Relaxed structures from a DFT study of Co on Cd's site in CdS (F-43m)

They can include metastable forms and reference structures, such as a clean host or a free molecule. Learned potentials proposed many of the starting structures, and made any amorphous part.

A periodic cell (Cd26CoS27, charge +3), relaxed in HSE06:
54
Lattice="-8.8163 0 8.8163 0 8.8163 8.8163 -8.8163 8.8163 0" pbc="T T T"
Cd -2.919 0.004 2.92
Cd -0.002 2.912 2.912
Cd -5.878 2.961 2.936
Cd -8.827 5.906 2.921
Cd -5.902 8.814 2.913
S -4.407 4.421 4.413
S -7.354 7.348 4.415
S -10.29 10.288 4.415
Cd -5.894 0.002 5.893
Cd -2.939 2.962 5.877
Cd -5.883 5.888 5.881
Cd -8.822 8.827 5.879
S -10.286 7.343 7.348
S -13.223 10.286 7.348
S -7.353 4.402 7.354
S -4.409 7.351 7.358
S -7.347 10.288 7.353
S -10.28 13.238 7.357
Cd -5.904 2.915 8.812
Cd -8.817 5.889 8.817
Cd -2.923 5.908 8.825
Cd -11.748 8.826 8.808
Cd -5.884 8.827 8.823
Cd -8.815 11.763 8.814
Co -8.813 17.607 8.815
S -16.272 10.168 10.181
S -10.182 16.262 10.196
S -10.281 4.402 10.284
S -13.219 7.348 10.28
S -7.343 7.343 10.29
S -10.282 10.287 10.289
S -4.408 10.287 10.293
S -13.226 13.216 10.276
S -7.349 13.237 10.286
Cd -11.751 5.888 11.749
Cd -8.809 8.825 11.748
Cd -5.877 5.877 11.755
Cd -11.758 11.758 11.753
S -10.276 7.349 13.224
S -13.225 10.264 13.225
S -7.341 10.286 13.226
S -16.174 13.215 13.223
S -10.274 13.215 13.23
S -13.223 16.17 13.225
Cd -8.806 5.903 14.706
Cd -11.733 8.818 14.712
Cd -8.818 11.728 14.716
Cd -14.692 11.757 14.686
Cd -11.757 14.695 14.688
S -13.22 13.216 16.176
S -10.174 10.169 16.276
S -16.256 16.258 16.261
Cd -11.729 11.729 17.629
Cd -14.711 14.722 17.618

A periodic cell (Cd26CoS27, charge +3, net moment 4 μB), relaxed in HSE06 with forces of up to 0.10 eV/Å left:
54
Lattice="-8.8163 0 8.8163 0 8.8163 8.8163 -8.8163 8.8163 0" pbc="T T T"
Cd -2.938 2.937 0.03
Cd -5.894 5.902 0.022
Cd -2.924 0.025 2.926
Cd -5.876 2.941 2.94
Cd -0.027 2.936 2.936
Cd -8.795 5.901 2.923
Cd -2.943 5.879 2.946
S -4.406 4.394 4.41
S -7.344 7.348 4.409
S -10.281 10.269 4.414
Cd -5.89 0.025 5.891
Cd -8.786 2.936 5.88
Cd -11.759 5.887 5.873
Cd -5.871 5.878 5.872
Cd -0.024 5.902 5.894
Cd -8.816 8.822 5.889
Cd -2.922 8.815 5.895
Cd -11.754 11.755 5.879
S -7.346 4.404 7.348
S -10.284 7.332 7.349
S -4.408 7.348 7.345
S -7.346 10.278 7.349
S -10.284 13.214 7.347
S -13.218 10.269 7.35
Co -8.818 0.003 8.815
Cd -5.879 2.935 8.788
Cd -8.815 5.883 8.817
Cd -2.921 5.901 8.793
Cd -11.744 8.822 8.817
Cd -5.888 8.821 8.816
Cd -8.816 11.768 8.816
S -16.323 10.169 10.125
S -10.129 16.278 10.13
S -10.284 4.404 10.286
S -13.222 7.347 10.291
S -7.345 7.334 10.286
S -10.284 10.278 10.286
S -4.412 10.269 10.284
S -13.223 13.22 10.268
S -7.346 13.214 10.287
Cd -14.717 8.819 11.731
Cd -8.816 8.821 11.744
Cd -5.873 5.886 11.759
Cd -11.753 11.776 11.752
S -10.287 7.349 13.224
S -13.224 10.27 13.224
S -7.349 10.27 13.22
S -16.18 13.221 13.225
S -10.269 13.217 13.226
S -13.223 16.174 13.225
Cd -14.697 11.776 14.695
S -13.223 13.219 16.181
S -10.125 10.165 16.326
S -16.317 16.278 16.321

A periodic cell (Cd26CoS27, charge +3), relaxed in DD-RSH-CAM with forces of up to 0.17 eV/Å left:
54
Lattice="-8.8163 0 8.8163 0 8.8163 8.8163 -8.8163 8.8163 0" pbc="T T T"
Cd -2.916 2.922 0.043
Cd -2.954 0.023 2.942
Cd -0.024 2.906 2.887
Cd -5.892 2.975 2.945
S -4.409 4.435 4.408
S -7.365 7.361 4.387
S -10.287 10.285 4.399
Cd -5.861 0.023 5.873
Cd -8.791 2.901 5.934
Cd -2.927 2.976 5.87
Cd -5.884 5.915 5.869
Cd -8.826 8.838 5.88
Cd -2.888 8.822 5.938
S -7.349 4.417 7.347
S -10.288 7.337 7.34
S -13.207 10.291 7.335
S -7.352 10.284 7.348
S -10.274 13.246 7.349
S -4.409 7.36 7.36
Cd -5.897 2.925 8.774
Cd -14.68 5.886 8.819
Cd -8.816 5.9 8.816
Cd -2.952 5.886 8.812
Cd -11.744 8.84 8.806
Cd -5.889 8.839 8.826
Cd -8.817 11.778 8.815
Co -8.815 17.539 8.817
S -16.34 10.133 10.044
S -10.209 16.292 10.152
S -10.283 4.418 10.287
S -7.343 7.336 10.294
S -13.224 7.361 10.273
S -10.279 10.283 10.286
S -4.424 10.291 10.298
S -13.233 13.187 10.277
S -7.358 13.245 10.282
Cd -14.745 8.826 11.695
Cd -8.836 14.724 11.739
Cd -11.751 5.916 11.762
Cd -8.807 8.837 11.752
Cd -11.758 11.755 11.77
Cd -14.698 14.687 11.756
S -10.267 7.361 13.246
S -13.223 10.226 13.225
S -7.345 10.284 13.235
S -16.186 13.188 13.212
S -10.258 13.185 13.241
S -13.222 16.14 13.226
Cd -14.688 11.755 14.68
Cd -17.613 14.725 14.711
Cd -11.748 14.686 14.693
S -13.212 13.187 16.174
S -16.233 16.293 16.301
S -10.107 10.132 16.407

A periodic cell (Cd26CoS27, charge +3, net moment 4 μB), relaxed in DD-RSH-CAM:
54
Lattice="-8.8163 0 8.8163 0 8.8163 8.8163 -8.8163 8.8163 0" pbc="T T T"
Cd -2.934 2.933 0.031
Cd -5.865 5.88 0.026
Cd -2.945 0.015 2.932
Cd -0.014 2.928 2.915
Cd -8.817 5.897 2.919
Cd -5.879 2.956 2.959
S -4.408 4.434 4.408
S -7.365 7.359 4.392
S -10.284 10.279 4.393
Cd -5.87 0.015 5.886
Cd -8.802 2.924 5.905
Cd -2.937 2.956 5.858
Cd -5.893 5.907 5.871
Cd -0.002 5.895 5.897
Cd -8.828 8.839 5.878
Cd -2.918 8.81 5.913
S -7.353 4.41 7.349
S -10.286 7.336 7.341
S -13.212 10.284 7.338
S -7.353 10.279 7.348
S -10.284 13.217 7.34
S -4.422 7.354 7.354
Cd -5.878 2.936 8.785
Cd -8.815 5.9 8.817
Cd -2.95 5.878 8.789
Cd -11.744 8.84 8.803
Cd -5.888 8.836 8.829
Cd -8.817 11.781 8.815
Co -8.813 17.608 8.82
S -16.276 10.168 10.126
S -10.192 16.265 10.134
S -10.279 4.41 10.284
S -7.345 7.336 10.293
S -13.21 7.355 10.279
S -10.278 10.279 10.285
S -4.419 10.283 10.295
S -13.22 13.205 10.277
S -7.348 13.216 10.293
Cd -14.715 8.814 11.72
Cd -11.739 5.908 11.763
Cd -8.803 8.835 11.754
Cd -11.759 11.764 11.763
Cd -14.693 14.689 11.755
S -10.267 7.359 13.241
S -13.224 10.24 13.225
S -7.347 10.277 13.24
S -16.176 13.208 13.228
S -10.271 13.205 13.224
S -13.223 16.147 13.225
Cd -14.69 11.764 14.685
Cd -11.754 14.691 14.694
S -13.226 13.202 16.174
S -10.17 10.162 16.325
S -16.255 16.265 16.316

A periodic cell (Cd26CoS27, charge +1, net moment 4 μB), relaxed in DD-RSH-CAM with forces of up to 0.12 eV/Å left:
54
Lattice="-8.8163 0 8.8163 0 8.8163 8.8163 -8.8163 8.8163 0" pbc="T T T"
Cd -2.935 2.928 0.025
Cd -5.878 5.896 0.025
Cd -2.944 0.035 2.945
Cd -0.024 2.931 2.939
Cd -5.883 2.956 2.933
Cd -8.796 5.897 2.937
Cd -2.936 5.868 2.935
Cd -5.874 8.798 2.943
S -4.407 4.403 4.409
S -7.345 7.346 4.416
S -10.282 10.283 4.419
Cd -5.872 0.035 5.872
Cd -8.795 2.93 5.878
Cd -2.933 2.955 5.883
Cd -11.753 5.886 5.88
Cd -5.881 5.869 5.88
Cd -0.022 5.897 5.878
Cd -8.814 8.82 5.891
Cd -2.939 8.8 5.876
Cd -5.879 11.759 5.882
S -10.287 7.344 7.345
S -4.415 7.348 7.345
S -13.215 10.281 7.35
S -7.343 10.284 7.345
S -7.362 4.392 7.36
S -10.269 13.236 7.36
Cd -5.88 2.93 8.789
Cd -8.816 5.9 8.816
Cd -2.939 5.895 8.789
Cd -11.742 8.82 8.817
Cd -5.891 8.821 8.815
Cd -8.815 11.744 8.817
Co -8.814 17.623 8.818
S -16.267 10.136 10.181
S -10.184 16.301 10.183
S -10.269 4.392 10.273
S -13.216 7.348 10.289
S -7.344 7.344 10.289
S -10.287 10.284 10.289
S -4.415 10.281 10.284
S -13.225 13.222 10.276
S -7.361 13.236 10.275
Cd -8.818 8.82 11.741
Cd -5.88 5.887 11.752
Cd -11.752 11.759 11.751
S -10.287 7.346 13.218
S -13.223 10.279 13.226
S -7.348 10.283 13.216
S -16.17 13.222 13.226
S -10.277 13.222 13.225
S -13.223 16.167 13.226
S -13.222 13.221 16.175
S -10.176 10.137 16.273
S -16.264 16.301 16.266

A periodic cell (Cd26CoS27, charge +1, net moment 2 μB), relaxed in DD-RSH-CAM:
54
Lattice="-8.8163 0 8.8163 0 8.8163 8.8163 -8.8163 8.8163 0" pbc="T T T"
Cd -2.924 0.007 2.925
Cd -5.878 2.946 2.937
Cd -8.827 5.907 2.919
S -4.407 4.402 4.409
S -7.348 7.344 4.41
S -10.281 10.278 4.411
Cd -5.892 0.007 5.891
Cd -2.938 2.945 5.879
Cd -11.759 5.885 5.874
Cd -5.878 5.882 5.878
Cd -8.816 8.823 5.881
S -7.349 4.401 7.349
S -10.285 7.339 7.348
S -4.409 7.345 7.348
S -7.345 10.283 7.347
S -10.284 13.222 7.347
S -13.222 10.277 7.35
Cd -14.713 5.907 8.808
Cd -8.816 5.884 8.816
Cd -2.919 5.907 8.823
Cd -11.752 8.823 8.816
Cd -5.881 8.823 8.816
Cd -14.713 11.739 8.822
Cd -8.816 11.763 8.816
Co -8.814 17.624 8.818
S -16.238 10.202 10.21
S -10.218 16.242 10.218
S -10.282 4.401 10.285
S -13.222 7.345 10.285
S -7.346 7.339 10.287
S -10.286 10.283 10.287
S -4.409 10.278 10.284
S -13.226 13.22 10.278
S -7.347 13.222 10.287
Cd -14.713 8.83 11.736
Cd -17.625 11.738 11.737
Cd -11.755 5.882 11.754
Cd -5.873 5.885 11.759
Cd -8.817 8.823 11.751
Cd -11.758 11.767 11.757
S -10.283 7.344 13.224
S -13.223 10.273 13.226
S -7.349 10.278 13.223
S -16.169 13.22 13.223
S -10.277 13.219 13.228
S -13.223 16.168 13.225
Cd -8.807 5.907 14.714
Cd -11.733 8.83 14.714
Cd -8.824 11.738 14.713
Cd -14.691 11.767 14.692
S -10.207 10.201 16.242
S -13.22 13.219 16.173
S -16.229 16.241 16.232
Cd -11.734 11.738 17.626

A periodic cell (Cd26CoS27, net moment 3 μB), relaxed in DD-RSH-CAM:
54
Lattice="-8.8163 0 8.8163 0 8.8163 8.8163 -8.8163 8.8163 0" pbc="T T T"
Cd -2.921 0.006 2.92
Cd -5.878 2.948 2.939
Cd -8.821 5.9 2.923
S -4.407 4.406 4.409
S -7.347 7.347 4.409
S -10.284 10.284 4.41
Cd -5.896 0.005 5.895
Cd -8.818 2.922 5.901
Cd -2.939 2.948 5.876
Cd -11.757 5.882 5.875
Cd -5.876 5.885 5.875
Cd -8.817 8.823 5.878
S -7.348 4.409 7.348
S -10.285 7.344 7.346
S -4.409 7.348 7.349
S -13.221 10.282 7.348
S -7.346 10.284 7.346
S -10.282 13.222 7.349
Cd -11.732 2.923 8.817
Cd -5.899 2.924 8.815
Cd -14.708 5.899 8.814
Cd -8.816 5.887 8.816
Cd -2.924 5.899 8.816
Cd -11.752 8.822 8.815
Cd -5.881 8.823 8.817
Cd -8.816 11.759 8.816
Co -8.814 17.616 8.819
S -16.237 10.209 10.208
S -10.219 16.227 10.217
S -10.283 4.409 10.286
S -13.223 7.348 10.285
S -7.345 7.344 10.288
S -10.285 10.284 10.287
S -4.409 10.282 10.286
S -13.226 13.22 10.28
S -7.349 13.223 10.285
Cd -8.814 2.923 11.732
Cd -14.714 8.829 11.735
Cd -11.757 5.885 11.756
Cd -5.876 5.882 11.757
Cd -8.816 8.823 11.753
Cd -11.757 11.763 11.757
S -10.283 7.347 13.225
S -13.223 10.277 13.227
S -7.346 10.283 13.224
S -16.169 13.219 13.223
S -10.278 13.219 13.229
S -13.223 16.167 13.225
Cd -8.813 5.901 14.71
Cd -11.733 8.828 14.716
Cd -14.692 11.763 14.692
S -10.207 10.207 16.244
S -13.219 13.218 16.171
S -16.228 16.227 16.233

A periodic cell (Cd26CoS27, charge -1, net moment 2 μB), relaxed in DD-RSH-CAM:
54
Lattice="-8.8163 0 8.8163 0 8.8163 8.8163 -8.8163 8.8163 0" pbc="T T T"
Cd -8.825 5.906 2.918
Cd -2.94 5.879 2.942
Cd -11.73 8.814 2.915
S -4.406 4.395 4.41
S -7.343 7.344 4.4
S -10.281 10.277 4.406
Cd -5.875 5.879 5.875
Cd -8.812 8.815 5.879
Cd -11.749 11.755 5.882
S -7.342 4.397 7.343
S -10.284 7.339 7.349
S -4.4 7.344 7.344
S -7.344 10.285 7.347
S -13.226 10.278 7.35
S -10.281 13.232 7.351
Co -8.816 0.012 8.816
Cd -14.714 5.906 8.809
Cd -8.816 5.87 8.816
Cd -2.917 5.907 8.822
Cd -11.755 8.815 8.82
Cd -5.877 8.816 8.814
Cd -14.712 11.737 8.822
Cd -8.816 11.761 8.817
S -16.237 10.207 10.211
S -10.204 16.238 10.205
S -10.288 4.397 10.291
S -13.232 7.344 10.291
S -7.347 7.339 10.286
S -10.286 10.285 10.288
S -4.404 10.279 10.286
S -13.226 13.224 10.271
S -7.348 13.233 10.285
Cd -14.709 8.834 11.74
Cd -17.624 11.737 11.738
Cd -8.819 8.816 11.755
Cd -11.757 11.769 11.754
Cd -5.881 11.757 11.751
Cd -14.69 14.698 11.758
S -10.288 7.344 13.233
S -13.223 10.287 13.226
S -7.347 10.279 13.228
S -16.176 13.225 13.223
S -10.273 13.223 13.227
S -13.224 16.181 13.225
Cd -8.809 5.908 14.715
Cd -11.74 8.835 14.709
Cd -8.824 11.738 14.71
Cd -14.694 11.77 14.693
Cd -11.759 14.699 14.69
Cd -14.718 17.631 14.718
S -10.21 10.208 16.239
S -13.221 13.223 16.177
S -16.242 16.239 16.246
Cd -11.738 11.738 17.626

A periodic cell (Cd26CoS27, charge +3, net moment 4 μB), relaxed in DD-RSH-CAM:
54
Lattice="-8.8163 0 8.8163 0 8.8163 8.8163 -8.8163 8.8163 0" pbc="T T T"
Cd -2.925 2.936 0.012
Cd -5.902 5.902 0.009
Cd -2.927 0.021 2.94
Cd -5.865 2.934 2.93
Cd -0.017 2.936 2.938
Cd -8.792 5.891 2.936
Cd -5.907 8.827 2.919
S -4.407 4.401 4.409
S -7.343 7.346 4.418
S -10.282 10.277 4.419
Cd -5.888 0.02 5.878
Cd -8.799 2.934 5.881
Cd -11.756 5.887 5.873
Cd -5.863 5.889 5.886
Cd -0.022 5.889 5.881
Cd -8.82 8.826 5.884
Cd -11.765 11.749 5.888
S -7.347 4.405 7.348
S -10.284 7.331 7.348
S -7.347 10.275 7.347
S -4.389 7.36 7.357
S -13.236 10.263 7.364
S -10.283 13.212 7.35
Cd -5.889 2.936 8.804
Cd -8.815 5.887 8.818
Cd -2.916 5.896 8.804
Cd -11.745 8.824 8.812
Cd -5.886 8.822 8.821
Cd -8.816 11.77 8.815
Co -8.817 17.622 8.818
S -16.309 10.177 10.167
S -10.143 16.271 10.183
S -10.285 4.405 10.285
S -7.347 7.332 10.286
S -13.242 7.358 10.277
S -10.285 10.275 10.287
S -4.394 10.264 10.27
S -13.22 13.22 10.276
S -7.347 13.211 10.284
Cd -11.766 5.89 11.749
Cd -8.811 8.823 11.749
Cd -5.876 5.886 11.759
Cd -11.754 11.779 11.753
S -10.288 7.347 13.217
S -13.227 10.269 13.223
S -7.348 10.277 13.215
S -16.172 13.219 13.227
S -10.275 13.217 13.223
S -13.223 16.161 13.225
Cd -11.728 8.825 14.709
Cd -14.696 11.78 14.693
S -13.229 13.22 16.175
S -10.138 10.17 16.285
S -16.306 16.273 16.267

A periodic cell (Cd26CoS27, charge +3, net moment 2 μB), relaxed in DD-RSH-CAM:
54
Lattice="-8.8163 0 8.8163 0 8.8163 8.8163 -8.8163 8.8163 0" pbc="T T T"
Cd -5.878 2.942 2.937
Cd -8.821 5.91 2.92
Cd -11.732 8.812 2.92
S -4.407 4.403 4.41
S -7.345 7.343 4.41
S -10.282 10.279 4.41
Cd -2.94 2.945 5.879
Cd -11.755 5.88 5.875
Cd -5.879 5.883 5.884
Cd -8.814 8.826 5.882
S -10.286 7.338 7.347
S -4.401 7.345 7.349
S -13.228 10.278 7.349
S -7.343 10.281 7.347
S -10.283 13.22 7.349
S -7.349 4.395 7.351
Cd -8.818 5.879 8.816
Cd -11.754 8.826 8.817
Cd -5.877 8.823 8.817
Cd -14.715 11.741 8.829
Cd -8.814 11.768 8.818
Cd -11.728 14.728 8.829
Co -8.815 17.626 8.818
S -16.245 10.212 10.204
S -10.211 16.233 10.218
S -10.283 4.396 10.284
S -13.229 7.344 10.284
S -7.346 7.338 10.287
S -10.286 10.282 10.286
S -4.402 10.278 10.286
S -13.221 13.22 10.277
S -7.346 13.22 10.286
Cd -11.756 5.884 11.749
Cd -14.723 8.843 11.729
Cd -17.625 11.74 11.734
Cd -5.875 5.881 11.758
Cd -8.817 8.823 11.752
Cd -11.754 11.773 11.759
S -10.286 7.345 13.226
S -13.225 10.269 13.224
S -7.349 10.278 13.227
S -16.177 13.219 13.225
S -10.27 13.219 13.224
S -13.222 16.163 13.225
Cd -8.81 5.91 14.712
Cd -11.728 8.841 14.719
Cd -5.898 8.812 14.71
Cd -8.828 11.737 14.715
Cd -14.691 11.773 14.691
S -10.2 10.207 16.246
S -13.225 13.219 16.174
S -16.239 16.236 16.23
Cd -11.733 11.737 17.617
Cd -14.721 14.728 17.619
